C12H10Br2N2Zn (P-1)
functional: r2SCAN+rVV10
hydrostatic pressure coefficient of the energy gap: -74.7 meV/GPa
computed hydrostatic deformation potential of the gap (dE_g/dlnV): 0.86 eV
computed direct-gap volume deformation potential aV: 0.58 eV
bulk modulus B: 11.5 GPa

Ba2NbWN5 (Cmc21)
functional: r²SCAN
hydrostatic pressure coefficient of the energy gap: 9.1 meV/GPa
computed hydrostatic deformation potential of the gap (dE_g/dlnV): -0.80 eV
computed direct-gap volume deformation potential aV: 0.46 eV
bulk modulus B: 88.1 GPa

CaBiO2Cl (P21/m)
functional: r²SCAN
hydrostatic pressure coefficient of the energy gap: -32.0 meV/GPa
computed hydrostatic deformation potential of the gap (dE_g/dlnV): 1.47 eV
computed direct-gap volume deformation potential aV: -1.24 eV
bulk modulus B: 46.0 GPa

Ba2Ti11O24 (P1)
functional: r²SCAN
hydrostatic pressure coefficient of the energy gap: 11.6 meV/GPa
computed hydrostatic deformation potential of the gap (dE_g/dlnV): -1.40 eV
bulk modulus B: 120 GPa

fresnoite-type Rb2V3O8
functional: r2SCAN+U
hydrostatic pressure coefficient of the energy gap: -27.0 meV/GPa
computed hydrostatic deformation potential of the gap (dE_g/dlnV): 0.85 eV
computed direct-gap volume deformation potential aV: 0.87 eV
d(log moment)/d(log volume): 0.08
bulk modulus B: 31.3 GPa

Na8CeSi6O18 (R-3m)
functional: r²SCAN
hydrostatic pressure coefficient of the energy gap: 67.3 meV/GPa
computed hydrostatic deformation potential of the gap (dE_g/dlnV): -6.29 eV
computed direct-gap volume deformation potential aV: -6.29 eV
bulk modulus B: 93.4 GPa

orthorhombic lead(II) chromate
functional: r²SCAN
hydrostatic pressure coefficient of the energy gap: -17.9 meV/GPa
computed hydrostatic deformation potential of the gap (dE_g/dlnV): 0.41 eV
computed direct-gap volume deformation potential aV: 0.44 eV
bulk modulus B: 23.0 GPa
measured: PbCrO4 (P21/c): pressure slope of the gap = -46 meV/GPa (by optical absorption, on a natural single crystal), bulk modulus = 57 GPa (powder, 295 K, X-ray diffraction in a diamond cell)

Ba2HfOS3 (Immm)
functional: r²SCAN
hydrostatic pressure coefficient of the energy gap: -15.8 meV/GPa
computed hydrostatic deformation potential of the gap (dE_g/dlnV): 1.15 eV
computed direct-gap volume deformation potential aV: 1.15 eV
bulk modulus B: 72.8 GPa

ordered W0.75Mo0.25SeS (P3m1)
functional: r2SCAN+rVV10
hydrostatic pressure coefficient of the energy gap: -19.6 meV/GPa
computed hydrostatic deformation potential of the gap (dE_g/dlnV): 0.79 eV
computed direct-gap volume deformation potential aV: -1.70 eV
bulk modulus B: 40.2 GPa

Ba2YInO5 (Cmc21)
functional: r²SCAN
hydrostatic pressure coefficient of the energy gap: 9.2 meV/GPa
computed hydrostatic deformation potential of the gap (dE_g/dlnV): -0.73 eV
computed direct-gap volume deformation potential aV: -0.73 eV
bulk modulus B: 79.2 GPa

SrMn(SeO3)2 (P21/c)
functional: r2SCAN+U
hydrostatic pressure coefficient of the energy gap: -30.0 meV/GPa
computed hydrostatic deformation potential of the gap (dE_g/dlnV): 1.04 eV
computed direct-gap volume deformation potential aV: 0.85 eV
d(log moment)/d(log volume): 0.03
bulk modulus B: 34.7 GPa

inverse spinel magnesium indate (P4122)
functional: r²SCAN
hydrostatic pressure coefficient of the energy gap: 29.6 meV/GPa
computed hydrostatic deformation potential of the gap (dE_g/dlnV): -4.60 eV
computed direct-gap volume deformation potential aV: -4.51 eV
bulk modulus B: 156 GPa

Mg(ClO4)2·2H2O (C2/m)
functional: r2SCAN+rVV10
hydrostatic pressure coefficient of the energy gap: 89.7 meV/GPa
computed hydrostatic deformation potential of the gap (dE_g/dlnV): -1.64 eV
computed direct-gap volume deformation potential aV: -2.29 eV
bulk modulus B: 18.3 GPa

BiMn2SnO6 (P1)
functional: r2SCAN+U
hydrostatic pressure coefficient of the energy gap: -29.3 meV/GPa
computed hydrostatic deformation potential of the gap (dE_g/dlnV): 3.68 eV
computed direct-gap volume deformation potential aV: 3.30 eV
d(log moment)/d(log volume): 0.15
bulk modulus B: 126 GPa

α-sodium hexafluoroarsenate(V)
functional: r²SCAN
hydrostatic pressure coefficient of the energy gap: 13.0 meV/GPa
computed hydrostatic deformation potential of the gap (dE_g/dlnV): -0.14 eV
computed direct-gap volume deformation potential aV: -0.88 eV
bulk modulus B: 10.7 GPa

MgZrRuSn (F-43m)
functional: r²SCAN
hydrostatic pressure coefficient of the energy gap: 18.1 meV/GPa
computed hydrostatic deformation potential of the gap (dE_g/dlnV): -2.49 eV
computed direct-gap volume deformation potential aV: -2.49 eV
bulk modulus B: 137 GPa

nickel(II) metaphosphate (C2/c)
functional: r2SCAN+U
hydrostatic pressure coefficient of the energy gap: 35.1 meV/GPa
computed hydrostatic deformation potential of the gap (dE_g/dlnV): -3.47 eV
computed direct-gap volume deformation potential aV: -3.47 eV
d(log moment)/d(log volume): -0.01
bulk modulus B: 98.8 GPa

La3AlCrSe7 (P1)
functional: r2SCAN+rVV10
hydrostatic pressure coefficient of the energy gap: -19.7 meV/GPa
computed hydrostatic deformation potential of the gap (dE_g/dlnV): 1.06 eV
computed direct-gap volume deformation potential aV: 0.79 eV
d(log moment)/d(log volume): 0.12
bulk modulus B: 54.0 GPa

Ba2SnP2 (P21/c)
functional: r2SCAN+rVV10
hydrostatic pressure coefficient of the energy gap: -20.1 meV/GPa
computed hydrostatic deformation potential of the gap (dE_g/dlnV): 0.78 eV
computed direct-gap volume deformation potential aV: 0.89 eV
bulk modulus B: 38.8 GPa

Li2SeO3 (P-1)
functional: r2SCAN+rVV10
hydrostatic pressure coefficient of the energy gap: -64.0 meV/GPa
computed hydrostatic deformation potential of the gap (dE_g/dlnV): 1.58 eV
computed direct-gap volume deformation potential aV: 0.68 eV
bulk modulus B: 24.6 GPa

C7H8N2O3S (P-1)
functional: r2SCAN+rVV10
hydrostatic pressure coefficient of the energy gap: -68.9 meV/GPa
computed hydrostatic deformation potential of the gap (dE_g/dlnV): 0.96 eV
computed direct-gap volume deformation potential aV: 0.75 eV
bulk modulus B: 14.0 GPa

Ag2HfF6 (P-62m)
functional: r²SCAN
hydrostatic pressure coefficient of the energy gap: 17.3 meV/GPa
computed hydrostatic deformation potential of the gap (dE_g/dlnV): -1.55 eV
computed direct-gap volume deformation potential aV: -1.78 eV
bulk modulus B: 89.4 GPa

NiMn5O12 (C2/m)
functional: r2SCAN+U+rVV10
hydrostatic pressure coefficient of the energy gap: -42.2 meV/GPa
computed hydrostatic deformation potential of the gap (dE_g/dlnV): 1.88 eV
d(log moment)/d(log volume): 0.11
bulk modulus B: 44.6 GPa

Li5TaO5 (C2/c)
functional: r²SCAN
hydrostatic pressure coefficient of the energy gap: 17.6 meV/GPa
computed hydrostatic deformation potential of the gap (dE_g/dlnV): -1.44 eV
computed direct-gap volume deformation potential aV: -1.38 eV
bulk modulus B: 81.8 GPa

AgZnInSe3 (Cm)
functional: r2SCAN+rVV10
hydrostatic pressure coefficient of the energy gap: 37.9 meV/GPa
computed hydrostatic deformation potential of the gap (dE_g/dlnV): -2.19 eV
computed direct-gap volume deformation potential aV: -2.10 eV
bulk modulus B: 57.9 GPa

Zn7(SO4)2(OH)10 (P-1)
functional: r²SCAN
hydrostatic pressure coefficient of the energy gap: 25.4 meV/GPa
computed hydrostatic deformation potential of the gap (dE_g/dlnV): -1.61 eV
computed direct-gap volume deformation potential aV: -1.01 eV
bulk modulus B: 63.5 GPa

Mg14TiVO16 (P4/mmm)
functional: r2SCAN+U
hydrostatic pressure coefficient of the energy gap: 37.6 meV/GPa
computed hydrostatic deformation potential of the gap (dE_g/dlnV): -6.29 eV
d(log moment)/d(log volume): 0.10
bulk modulus B: 167 GPa

KCr3O8 (C2/m)
functional: r2SCAN+U
hydrostatic pressure coefficient of the energy gap: 11.3 meV/GPa
computed hydrostatic deformation potential of the gap (dE_g/dlnV): -0.31 eV
computed direct-gap volume deformation potential aV: 0.62 eV
d(log moment)/d(log volume): -0.04
bulk modulus B: 27.4 GPa

hibonite (CA6)
functional: r²SCAN
hydrostatic pressure coefficient of the energy gap: 27.6 meV/GPa
computed hydrostatic deformation potential of the gap (dE_g/dlnV): -5.96 eV
computed direct-gap volume deformation potential aV: -5.96 eV
bulk modulus B: 216 GPa

Ba4CaCu2O6(CO3) (Amm2)
functional: r²SCAN
remark: Its Cu is formally divalent, but has no moment here. Opposed spins weren't tried, and may lie lower and have a far wider gap, so this state and its values may be false
hydrostatic pressure coefficient of the energy gap: 45.4 meV/GPa
computed hydrostatic deformation potential of the gap (dE_g/dlnV): -3.70 eV
computed direct-gap volume deformation potential aV: -3.20 eV
bulk modulus B: 81.4 GPa

magnesium hexafluoroantimonate (P-1)
functional: r2SCAN+rVV10
hydrostatic pressure coefficient of the energy gap: 0.9 meV/GPa
computed hydrostatic deformation potential of the gap (dE_g/dlnV): -0.02 eV
computed direct-gap volume deformation potential aV: 0.05 eV
bulk modulus B: 26.0 GPa

C2H2N4O3 (P21/c)
functional: r2SCAN+rVV10
hydrostatic pressure coefficient of the energy gap: -47.4 meV/GPa
computed hydrostatic deformation potential of the gap (dE_g/dlnV): 0.97 eV
computed direct-gap volume deformation potential aV: 1.12 eV
bulk modulus B: 20.5 GPa